Formula	Space group	Case	Functional	Volume per atom [A^3/atom]	measured
ordered Ba0.5Sr0.5In0.25Ga0.75Al	I4mm	-	r2SCAN+D4	27.1	-
NiAs-type SnCu	P63/mmc	-2.4% biaxial strain in the (10-10) plane	DFT-HSE06	18.5	unstrained SnCu (P63/mmc): volume 19.33 Å³/atom (diffraction)
Ta3PtB4	Pmmm	-	PET-OMat-S (machine-learned potential)	11.1	-
ZrAu4Ag	C2/m	-	AM05	17.5	-
C3IN	P21/m	P = 6 GPa	DFT (LDA)	15.0	-
kesterite Cu2ZnGeS4	I-4	+1% biaxial strain in the (100) plane	DFT-HSE06	19.1	-
Ba2Al3Si	P-6m2	-	DFT-r2SCAN	29.7	-
BaPtZn2Ge	I4mm	-	HSEsol	20.7	-
Sc2O3	C2/m	-	DFT-PBEsol	11.9	Sc2O3 (Ia-3): volume 11.96 Å³/atom (diffraction)
SnGe5	Cm	-	DFT-PBEsol	24.8	-
Sr2Fe2OSe2F2	I4/mmm	-	DFT-PBEsol	16.6	-
Ag2ZnSnS4	I-42m	-1% biaxial strain in the (110) plane	DFT (LDA)	21.3	-
MoV2S6	R-3	[11-20] axis strained uniaxially by +1.6%	r2SCAN+rVV10	17.5	-
AgTlI2	I4/mcm	at 2 GPa	DFT-PBEsol	29.7	AgTlI2 (I4/mcm) at ambient pressure: volume 33.30 Å³/atom (diffraction)
ordered PtS0.6SeTe0.4	P3m1	-	r2SCAN+D3(BJ)	21.1	-
CsSrInCl6	P312	-	DFT-PBEsol	36.1	-